Calculated properties

As measured, Pb3Bi2S6 (Cmcm) has a volume of 25.89 Å³/atom (diffraction). When Pb3Bi2S6 in C2/m is calculated with r²SCAN+rVV10, the average volume per atom is 26.2 Å³ per atom.

When triclinic PbPd₈Se₁₅O₄₀ in P1 (no spin) is calculated with HSE06+D3, the average volume per atom is 14.1 Å³ per atom.

When orthorhombic Ba₂Y₂O₅ in Ima2 is calculated with DFT (r2SCAN), the average volume per atom is 18.6 Å³ per atom.

When cubic TiP in F-43m is calculated with DFT (r2SCAN), the average volume per atom is 21.2 Å³ per atom.

We ran DFT (PBEsol) on Hf4BN2 in R-3m and found that its average volume per atom is 13.7 Å³ per atom.

When cubic Fe₄Co₈Ga₃Si in Pm-3m is calculated with DFT (r2SCAN), the average volume per atom is 11.3 Å³ per atom.

We ran r²SCANh on LiLa12Ag3Ge4S28 in P3 and found that its average volume per atom is 23.2 Å³ per atom.

When CdSiP2 in I-42d is calculated with r²SCAN+rVV10, the average volume per atom is 21.0 Å³ per atom.

When monoclinic BaSrNi in P2₁/m is calculated with r²SCAN+rVV10, the average volume per atom is 40.4 Å³ per atom.

We ran DFT (r2SCAN) on cubic Gd₃Ni₆Ga₂ in Im-3m and found that its average volume per atom is 15.9 Å³ per atom.

We ran r²SCAN+rVV10 on orthorhombic Zn₂SnGeN₄ in Pmn2₁ and found that its average volume per atom is 12.3 Å³ per atom.

When Cs2ZnSe2 in Ibam is calculated with r²SCAN+rVV10, the average volume per atom is 34.9 Å³ per atom.